DFT results

Calculations on monoclinic AgFeMo₂O₈ (No. 15) with r2SCAN+U yield a volume of 15 Å³/atom.
With r2SCAN, we obtain for cubic C₇Sc₂Zr₆ (No. 225) a net magnetic moment of 0.0 μB/atom.
Calculations on cubic CoO₂ (cobalt dioxide) (No. 227) with r2SCAN+U yield a density of 4.91 g/cm³.
Calculations on rhombohedral AlB₂BiO₆ (No. 167) with G0W0 from r2SCAN (with r2SCAN's spin-orbit coupling added) yield a calculated least direct gap by G0W0 with spin-orbit coupling of 5.40 eV and a calculated excess of the least direct gap over the band gap by G0W0 with spin-orbit coupling of 0.02 eV.
With r2SCAN, we obtain for cubic Pd₁₅Te₄ (No. 198) (treated as non-magnetic) a density of 11.09 g/cm³, a cohesive energy of 3.92 eV/atom and a states at Fermi level of 0.528 per eV per atom.
With r2SCAN, we obtain for the (001) face of monoclinic C₆Cl₆HfNaSc₆Ta₂ (No. 12) a surface energy of 0.3 J/m2.
With HSE06, we obtain for monoclinic Rb₄Sn₂Te₇ (No. 5) a calculated band gap of 1.8 eV.
Calculations on the (107) face of tetragonal Pd₂RuTi₂ (No. 139) with r2SCAN yield a surface energy of 2.1 J/m2.
Calculations on Zn2SiSe4 (I-42m) (ion: Zn, by: vacancy, directions: 1) with HSE06 (on a learned potential's structures, which DFT didn't relax again where its forces were small, with any size correction from that potential's own relaxations, and in HSE06's lattice) yield a migration barrier for Zn by vacancies along the easiest path, by HSE06 of 0.97 eV.
With r2SCAN+rVV10, we obtain for tetragonal CsGa₄Pt₃ (No. 123) a bulk modulus of 37 GPa.
Calculations on the (001) face of monoclinic AlFe₂NiPt₂ (No. 10) with r2SCAN yield a surface energy of 1.6 J/m2.
With r2SCAN+rVV10, we obtain for hexagonal RbSe₂Ta (No. 194) a net magnetic moment of 0.0 μB/atom.
With HSE06, we obtain for orthorhombic KO₂Sc (No. 33) a calculated least direct gap of 5.15 eV.
Calculations on the (100) face of tetragonal Ge₅Pt₁₂ (No. 87) with r2SCAN (remark: perhaps lowered by a distortion) yield a surface energy of 1.2 J/m2.
With r2SCAN, we obtain for AlW6N9 (P63/mcm) a density of 12.40 g/cm³, an energy above competing phases of 77 meV/atom, a cohesive energy of 6.50 eV/atom and a states at Fermi level of 0.15 per eV per atom.
With r2SCAN, we obtain for trigonal Al₁₃AsP₁₀Se₃ (No. 143) an electronic permittivity by r2SCAN of 7.17.
Calculations on tetragonal PSSi₂TaZr (No. 129) with r2SCAN yield a shear modulus of 106 GPa and a Young's modulus of 259 GPa.
With r2SCAN, we obtain for the (-121) surface of Co5Ni2Pt5 (P-1) a surface energy of 1.8 J/m2.
With HSE06, we obtain for graţianite (Bi₂MnS₄) a calculated least direct gap of 2.10 eV.
Calculations on monoclinic Au₃N₂Ta₆ (No. 12) with r2SCAN yield a formation energy of -0.5 eV/atom.
With HSE06, we obtain for Sn2TeI2 (R-3m) a calculated least direct gap of 1.27 eV and a calculated band gap with spin-orbit coupling of 1.07 eV.
With r2SCAN, we obtain for cubic FeMgRh₂ (No. 225) a formation energy of -0.4 eV/atom.
With r2SCAN+U+rVV10, we obtain for monoclinic BaCo₂Ni₇O₁₈ (No. 12) a formation energy of -1.0 eV/atom.
Calculations on ScAl(BO3)2 (R-3) with r2SCAN yield a formation energy of -3.1 eV/atom.
Calculations on SO3 (I-42d) with r2SCAN yield a formation energy of -1.1 eV/atom. In experiments on SO3 (phase not stated), the formation enthalpy is -452 kJ/mol.
With r2SCAN, we obtain for NaLiGd2Mg2Si2O8F4 (I41/acd) a formation energy of -3.4 eV/atom.
Calculations on the (100) surface of ZrTi15O32 (I-4m2) (on: cation) with r2SCAN yield an adsorption energy of H2O on a metal or metalloid ion of -0.82 eV, an adsorption energy of NH3 on a metal or metalloid ion of -1.11 eV and an adsorption energy of H2O on a metal or metalloid ion less that of NH3 of 0.29 eV.
Calculations on the (110) face of monoclinic FeSi (iron monosilicide) (No. 12) with r2SCAN yield a work function of 4.8 eV.
Calculations on the neutral point defect Va_N in monoclinic Ca₇Co₄N₁₂Na₅ (No. 6) (N-rich) with PBEsol yield a formation energy of 0.3 eV.
With r2SCAN, we obtain for the (111) surface of Pt5Ga3 (Cmmm) a surface energy of 1.4 J/m2.
Calculations on monoclinic SmBO₃ (samarium borate) (No. 15) with HSE06 yield a volume of 13 Å³/atom. When SmBO3 (P1) is measured, the volume is 11.80 Å³/atom (diffraction).
Calculations on the (312̄) face of monoclinic N₄Yb₄Zr (No. 12) with r2SCAN yield a surface energy of 1.0 J/m2.